First-principles data

compound & symmetry & functional & cell volume per atom [Å³ per atom] & measured \\
\hline
Te$_{5}$Se & I4/mmm & r²SCAN+rVV10 & 30.3 & - \\
zinc acetylide & P4$_{2}$/mnm & r2SCAN & 12.3 & - \\
iron mononitride & F$\bar{4}$3m & r2SCAN & 10.9 & volume 9.99 Å³/atom (diffraction) \\
NaMgScWN$_{4}$ & Pc & r2SCAN & 14.1 & - \\
NaSb$_{3}$Te$_{2}$ & P$\bar{3}$m1 & r2SCAN & 31.1 & - \\
FeCoBe$_{6}$ & Fm$\bar{3}$m & r2SCAN & 8.6 & - \\
Y3SbTe6 & C2/m & r²SCAN+rVV10 & 34.8 & - \\
tetragonal dimolybdenum boride & - & r2SCAN & 12.1 & volume 12.15 Å³/atom (diffraction) \\
Li$_{4}$Cu$_{3}$Ge$_{2}$C$_{6}$ & P3 & r2SCAN & 12.9 & - \\
Tl$_{3}$MnO$_{4}$ & P6$_{3}$ & r²SCAN+U & 21.0 & - \\
Zn$_{2}$SiTe$_{4}$ & I$\bar{4}$ & r2SCAN & 29.8 & - \\
Ti$_{6}$CuAg$_{2}$ & I4/mmm & r2SCAN & 16.5 & - \\
HgS$_{2}$ & C2/c & r2SCAN & 26.0 & - \\
Mg$_{3}$NiSi$_{2}$O$_{8}$ & R$\bar{3}$m & r²SCAN+U & 9.3 & - \\
Ag$_{2}$Bi$_{4}$O$_{7}$ & Cc & optB86b-vdW & 16.7 & - \\
BaPd4Sb4 & I4/m & r2SCAN & 22.7 & - \\
Sr6La2Al4O15 & C2 & HSE06 & 15.3 & - \\
ScAsS & P3m1 & r2SCAN & 21.4 & - \\
RhBe$_{2}$Al$_{4}$ & Cmcm & r2SCAN & 13.7 & - \\
stannite Cu$_{2}$CdSiTe$_{4}$ & - & r2SCAN & 28.0 & - \\
ScTc$_{2}$SiC & Cmcm & r2SCAN & 14.0 & - \\
LiTiO$_{2}$ & I4$_{1}$/amd & r2SCAN & 8.7 & - \\
Tc$_{2}$Ge & I4/mmm & r2SCAN & 13.9 & - \\
MgPtH$_{2}$ & R$\bar{3}$m & r2SCAN & 10.8 & - \\
CaLaC4 & I41/amd & r2SCAN & 16.5 & - \\
Sc$_{2}$AsTe & P6$_{3}$/mmc & r2SCAN & 22.9 & - \\
Ti$_{2}$GeC MAX phase & P6$_{3}$/mmc & r2SCAN & 13.3 & - \\
ZrBr2 & R-3m & r²SCAN+rVV10 & 24.9 & - \\
AgPd4O5 & P42/m & r2SCAN & 12.9 & - \\
Ta$_{3}$NbTc$_{4}$ & Im$\bar{3}$m & r2SCAN & 16.0 & - \\
KHf4Al4C7 & P-3m1 & r2SCAN & 12.9 & - \\
K3BaHf2W2O12 & P-4m2 & r2SCAN & 13.2 & - \\